DFT results

hcp Ag in P63/mmc, +0.75% shear deformation between [11-20] and [0001] / DFT-r2SCAN (remark: without LO-TO splitting) / top zone-centre optical mode 161 1/cm
potassium telluride (KTe) in Pbam, -2.4% (001) biaxial strain / DFT-PBEsol (remark: without LO-TO splitting) / top zone-centre optical mode 147 1/cm
strontium niobium oxide (SrNb2O6) in P-31m / DFT-PBEsol / cell volume per atom 14 Å3/atom [experiment: SrNb2O6 (P21/c): volume = 13.18 Å³/atom (diffraction)]
Hg2Zn3S2Te3 in R3m / DFT (LDA) (remark: doubtful: it includes the strain energy of another functional's geometry) / formation energy per atom -0.4 eV/atom
intermetallic Hf2ZrIn in P4/mmm / DFT-HSE06 (remark: without LO-TO splitting) / top zone-centre optical mode 173 1/cm
Cd3ZnHgSe3Te2 in Cm / DFT-PBEsol / highest zone-center phonon frequency of the computed cell 201.2 1/cm / alloy formation enthalpy from the Cm parent compounds Cd3Zn2Se3Te2 and Cd3Hg2Se3Te2 -0.732 meV per atom
intermetallic YCdCu in I4mm / r2SCAN-L / density of states within about 0.2 eV of the Fermi energy 0.687 states/eV per atom / mean Fermi speed 4.682 10⁵ m/s
VRh in Cmmm / vdW-DF2 (remark: without LO-TO splitting) / top zone-centre optical mode 284 1/cm
beta-WSnO4 / CHGNet 0.3.0 (machine-learned potential) (remark: without LO-TO splitting) / top zone-centre optical mode 865 1/cm [experiment: highest zone-centre phonon = 955.8 cm⁻¹ (Raman and infrared spectroscopy)]
copper palladium nickel germanide (CuPdNi2Ge2) in P4mm / DFT-r2SCAN / calculated band gap 0.0 eV
Al8As3N5 in I-4m2 / DFT-HSE06 (remark: doubtful: it includes the strain energy of another functional's geometry) / alloy formation enthalpy from the F-43m parent compounds AlAs and AlN 449.4 meV per atom
HgTe in P42/mnm / SevenNet-0 (machine-learned potential) / cell volume per atom 39 Å3/atom [experiment: HgTe (F-43m): volume = 33.70 Å³/atom (diffraction)]
intermetallic BaZnAg3 in I4mm / r2SCAN+SOC / density of states within about 0.2 eV of the Fermi energy 0.385 states/eV per atom
intermetallic ZnGaSn in Fmmm / DFT-r2SCAN / density of states within about 0.2 eV of the Fermi energy 0.363 states/eV per atom / isotropically averaged Drude plasma energy 9.290 eV / direction-averaged ρλ 7.928 10⁻¹⁶ Ω m²
CrB-type YSi in Cmcm / MS2 / density of states within about 0.2 eV of the Fermi energy 0.503 states/eV per atom / mean Fermi speed 4.570 10⁵ m/s
GeSe2 in P63mc, -1.5% (0001) biaxial strain / r2SCAN+rVV10 (remark: without LO-TO splitting) / top zone-centre optical mode 307 1/cm
barium silver bismuth sulfide (BaAgBiS3) in P21/m / DFT-r2SCAN (remark: without LO-TO splitting) / top zone-centre optical mode 261 1/cm
intermetallic HfCu4Ga in F-43m / MS-B86bl / formation energy per atom -0.2 eV/atom
tantalum aluminum gallium boride (Ta4AlGa3B4) in Cm / DFT-r2SCAN / cell volume per atom 12 Å3/atom
intermetallic V2MnFe in Fm-3m / DFT-r2SCAN (remark: doubtful; without LO-TO splitting) / top zone-centre optical mode 288 1/cm
CsOsF6 in R-3m / MS-B86bl / total magnetic moment per atom 0.4 μB/atom
ZnAl2O4 in Cmcm / DFT-r2SCAN / electron effective mass 0.35 m₀
strontium gold indium germanide (SrAuIn2Ge) in I4mm / r2SCAN+SOC / calculated band gap 0.0 eV
yttrium iron zinc carbide (Y2FeZnC) in P4/mmm / DFT-r2SCAN / formation energy per atom -0.3 eV/atom